Computed values

We ran r2SCAN on orthorhombic Sr2Ge [Pnma] (at 300 K) and found that its median free path (heat carriers) is 9.2 nm, its median speed (heat carriers) is 1.7 km/s and its median lifetime (heat carriers) is 5.8 ps.

We ran r2SCAN on Al1 B2 Bi1 O6 [C2, no. 5] and found that its strongest infrared line is 1375 cm-1, its strongest infrared line's intensity is 2597 km/mol, its total infrared intensity is 8919 km/mol and its highest polar longitudinal frequency is 1492 cm-1.

We ran r2SCAN+U on O4 Sn1 V1 [Cmmm, no. 65] (at 300 kelvin) and found that its cubic forces at classical thermal displacements percent of harmonic is 13, its four phonon percent of heat carrying phonons scattering is 6 and its tunnelling percent of conductivity is 2.

We ran r2SCAN+rVV10 on F2 O6 S2 Sn1 [P21/c, no. 14] and found that its volume is 14.1 Å³/atom. When it is measured, the volume is 14.92 Å³/atom (diffraction).

We ran HSE06 + SOC on holes in Ba2SnOF6 [Cc] (remark: The holes are so heavy that they may hop rather than move in bands, which the calculation assumes) and found that its Seebeck coefficient at 300 K (doping 1e+18 per cm³) is 720 μV/K, its Seebeck coefficient at 300 K (doping 1e+19 per cm³) is 522 μV/K, its Seebeck coefficient at 300 K (doping 1e+20 per cm³) is 325 μV/K and its Seebeck coefficient at 300 K (doping 1e+21 per cm³) is 133 μV/K.

We ran HSE06 + SOC on holes in verbeekite (PdSe2) and found that its Seebeck coefficient at 900 K (doping 1e+18 per cm³) is -121 μV/K, its Seebeck coefficient at 900 K (doping 1e+19 per cm³) is 296 μV/K, its Seebeck coefficient at 900 K (doping 1e+20 per cm³) is 375 μV/K and its Seebeck coefficient at 900 K (doping 1e+21 per cm³) is 187 μV/K.

We ran HSE06 + SOC on Ag2 S3 Sn1 Te1 Zn1 [Cm, no. 8] and found that its undoped Seebeck coefficient (600 K) is -437 μV/K and its undoped Seebeck coefficient (900 K) is -288 μV/K.

We ran r2SCAN on Mg1 N2 Sn1 [I-42d, no. 122] (at 300 kelvin) and found that its lattice thermal conductivity within one 100 nm grain (a) is 15 W/(m K), its lattice thermal conductivity within one 100 nm grain (b) is 15 W/(m K) and its lattice thermal conductivity within one 100 nm grain (c) is 18 W/(m K).

When langasite-type Ca3Ga3NbSi2O14 is calculated with r2SCAN, the highest polar longitudinal frequency is 1037 cm-1.

When Ba1 F1 N1 Sr1 [R3m, no. 160] is calculated with r2SCAN, the largest Pockels coefficient is 16.8 pm/V, the largest n3r is 197 pm/V and the largest n3r over the permittivity along the field is 10.3 pm/V.

We ran r2SCAN on C1 Mg1 O3 [P321, no. 150] (remark: signs depend on the cell's orientation) and found that its piezoelectric stress coefficient (e11) is 0.08 C/m² and its piezoelectric stress coefficient (e14) is 0.01 C/m².

We ran r2SCAN + SOC on holes in Zn3Sb2 [C2/m] (remark: The undoped crystal's own electrons and holes change the coefficient by 10 μV/K or more up to 10²⁰ per cm³ at 300 K, up to 10²⁰ at 600 K and up to 10²⁰ at 900 K, and the second set's often at heavier doping and lower temperature too. Those values, of which some even have their sign reversed, hang on the overlap, and on giving electrons and holes the same relaxation time. r2SCAN can close a real gap. HSE06 gives these bands no gap) and found that its highest power factor over relaxation time (300 K) is 2.7 ×10¹⁰ W/(m K² s), its highest power factor over relaxation time (600 K) is 10 ×10¹⁰ W/(m K² s) and its highest power factor over relaxation time (900 K) is 22 ×10¹⁰ W/(m K² s).

We ran r2SCAN + SOC on n-type carriers in C4H8BNaO4 [C2/c, no. 15] and found that its Seebeck coefficient at 900 K (doping 1e+18 per cm³) is -699 μV/K, its Seebeck coefficient at 900 K (doping 1e+19 per cm³) is -501 μV/K, its Seebeck coefficient at 900 K (doping 1e+20 per cm³) is -304 μV/K and its Seebeck coefficient at 900 K (doping 1e+21 per cm³) is -119 μV/K.

We ran r2SCAN on Bi2 Mg1 O4 [C2/m, no. 12] and found that its rms displacement along one axis at 0 K (Bi) is 0.032 Å, its rms displacement along one axis at 0 K (Mg) is 0.054 Å and its rms displacement along one axis at 0 K (O) is 0.058 Å.

When F1 Li1 O3 S1 [C2/m, no. 12] is calculated with r2SCAN and r2SCAN+rVV10, the highest polar longitudinal frequency is 1413 cm-1.

When C3 Ta2 V2 [C2/m, no. 12] is calculated with r2SCAN, the vibrational free energy (50 K) is 75 meV/atom, the vibrational free energy (100 K) is 73 meV/atom, the vibrational free energy (200 K) is 65 meV/atom, the vibrational free energy (298 K) is 50 meV/atom, the vibrational free energy (600 K) is -30 meV/atom and the vibrational free energy (1000 K) is -191 meV/atom.

We ran r2SCAN+rVV10 on As4 Sn3 [P-43m, no. 215] and found that its energy above hull is 14 meV/atom, its cohesive energy is 3.30 eV/atom, its density is 5.65 g/cm³ and its formation energy with spin-orbit coupling is -0.068 eV/atom.

We ran r2SCAN+rVV10 on tellurite (TeO2) and found that its percent change of axes for 1 percent of volume (a) is 0.11, its percent change of axes for 1 percent of volume (b) is 0.14 and its percent change of axes for 1 percent of volume (c) is 0.76.

We ran r2SCAN on B1 Ba2 N3 Sr1 [P4/mmm, no. 123] and found that its energy above hull is 11 meV/atom, its cohesive energy is 4.81 eV/atom and its density is 4.97 g/cm³.

When holes in Bi1 Mg2 O6 V1 [Cmcm, no. 63] is calculated with r2SCAN + SOC, the Seebeck coefficient at 900 K (doping 1e+18 per cm³) is 792 μV/K, the Seebeck coefficient at 900 K (doping 1e+19 per cm³) is 593 μV/K, the Seebeck coefficient at 900 K (doping 1e+20 per cm³) is 395 μV/K and the Seebeck coefficient at 900 K (doping 1e+21 per cm³) is 201 μV/K.

We ran r2SCAN+U and HSE06 on F4 Mn1 Sb1 [I41/amd, no. 141] and found that its electronic permittivity is 4.33, its ionic permittivity is 23.6, its refractive index is 2.08, its birefringence is 0.130, its reflectance below the gap is 0.123 and its electronic polarisability is 12.0 Å³ per formula unit.

When holes in B12 Br1 Cs3 H12 [R-3m, no. 166] is calculated with r2SCAN + SOC, the highest power factor over relaxation time (300 K) is 13 ×10¹⁰ W/(m K² s), the highest power factor over relaxation time (600 K) is 17 ×10¹⁰ W/(m K² s) and the highest power factor over relaxation time (900 K) is 16 ×10¹⁰ W/(m K² s).

When holes in SmAlGe [I41md] is calculated with r2SCAN + SOC (remark: The undoped crystal's own electrons and holes change the coefficient by 10 μV/K or more up to 10²⁰ per cm³ at 300 K, up to 10²⁰ at 600 K and up to 10²¹ at 900 K, and the second set's often at heavier doping and lower temperature too. Those values, of which some even have their sign reversed, hang on the overlap, and on giving electrons and holes the same relaxation time. r2SCAN can close a real gap. In the DFT code and without spin-orbit coupling, HSE06 gives these bands no gap), the highest power factor over relaxation time (300 K) is 23 ×10¹⁰ W/(m K² s), the highest power factor over relaxation time (600 K) is 60 ×10¹⁰ W/(m K² s) and the highest power factor over relaxation time (900 K) is 78 ×10¹⁰ W/(m K² s).

When Fe2 Mn1 Si1 [Fm-3m, no. 225] is calculated with r2SCAN (remark: In frozen waves, with the same functional and other k-points, the mode nearest to the one at 353 cm⁻¹ lies at 368, so that frequency is doubtful), the highest mode slope is 3.0 cm-1/GPa, the highest mode Gruneisen parameter is 1.90, the least Gruneisen parameter of modes from 50 cm-1 is 1.68 and the bulk modulus is 221 GPa.